SCAN predicts that TiPt4S4Se6 in P3m1 has a theoretical band gap of 0.00 eV.

N12 predicts that nickel copper germanide (Ni6CuGe) in P-6m2 has a theoretical band gap of 0.00 eV.

HSE predicts that Al1 As4 B3 in R3m has a theoretical band gap of 0.68 eV.

HLE17 gives VFeIrNi in Pmmm (remark: doubtful) a theoretical band gap of 0.00 eV.

MS-PBEl predicts that NbNi7 intermetallic in Fm-3m has a theoretical band gap of 0.00 eV.

HSE predicts that rhombohedral LaFeO3 (under uniaxial strain of -1% in the [11-20] direction) (remark: doubtful) has a theoretical band gap of 1.90 eV.

HSE predicts that Cu2 Ge1 Mg1 Te4 in Amm2 has a theoretical band gap of 0.00 eV.

PBEsol+SOC gives zinc selenide (ZnSe) (relaxed from R3m) a theoretical band gap of 1.05 eV. Measurements on it find a band gap of 2.7 eV (p-type).

HSE06+D3(BJ) predicts that lanthanum selenide (LaSe5) in Cmcm has a theoretical band gap of 0.00 eV.

HSE06+D3(BJ) gives 2H-TaSe2 in P63/mmc a theoretical band gap of 0.00 eV. Measurements on it find a band gap of 0 eV (a metal, no gap).

GW (G0W0@r2SCAN) gives InGa3BP5 in R3m (-2.25% biaxial strain in the (11-20) plane, other dimensions held) a theoretical band gap of 0.85 eV.

N12-SX gives Cu1 S2 Sc5 Se6 in R3m (under biaxial strain of +1% in the (0001) plane) a theoretical band gap of 1.86 eV.

DD-r2SCANH predicts that 21H-SiC in P3m1 (+1% biaxial strain in the (0001) plane) has a theoretical band gap of 2.79 eV. In the lab, unstrained SiC (6H, P63mc) shows a band gap of 3.03 eV.

r²SCAN predicts that As1 Au2 Ca2 Sb1 in P3m1 (under biaxial strain of +1% in the (0001) plane) has a theoretical band gap of 0.00 eV.

HSE predicts that Ba8 Ge1 P8 Sn3 in P1 (under biaxial strain of -2.4% in the (001) plane) has a theoretical band gap of 0.77 eV.

BLYP gives Hg4 Se2 Te5 Zn3 in R3m a theoretical band gap of 0.00 eV.

TM predicts that AuInSn in C2/m has a theoretical band gap of 0.00 eV.

GGA-PBEsol predicts that CrHfCN in I-4m2 (remark: doubtful: it relaxed to a cell whose proportions differ from the given one's by over 8%) has a theoretical band gap of 0.00 eV.

r2SCAN+D3(BJ) gives Hf3Zr2TiPd6 intermetallic in Cmm2 a theoretical band gap of 0.00 eV.

HISS predicts that D03-ordered Fe3Al has a theoretical band gap of 0.00 eV. When it is measured, the band gap is 0 eV (metallic, no gap).

GGA-PBEsol predicts that TiNbMo5 in Fmm2 (-1% uniaxial strain along [010]) has a theoretical band gap of 0.00 eV.

r²SCAN predicts that Ta2CoCu intermetallic in I4/mmm has a theoretical band gap of 0.00 eV.

PBEsol+D3 predicts that beta-tridymite SiO2 ([11-20], [0001] shear strain component = +0.75%) has a theoretical band gap of 6.10 eV. Measurements on unstrained SiO2 (phase not stated) find a band gap of 9.0 eV (indirect).

r2SCAN+D3(BJ) predicts that Al1 Ga1 In2 P3 Sb1 in Pm (under biaxial strain of +1.6% in the (001) plane) has a theoretical band gap of 0.78 eV.